Calculated properties

| Compound | Symmetry | Case | Functional | Volume [Å^3/atom] | measured |
|---|---|---|---|---|---|
| hexagonal close-packed thulium | - | without spin polarization | r2SCAN+D4 | 30 | Tm (P63/mmc): volume 30.27 Å³/atom (diffraction) |
| Ca3Mg4Sn4 | Immm | - | r2SCAN+rVV10 | 26 | - |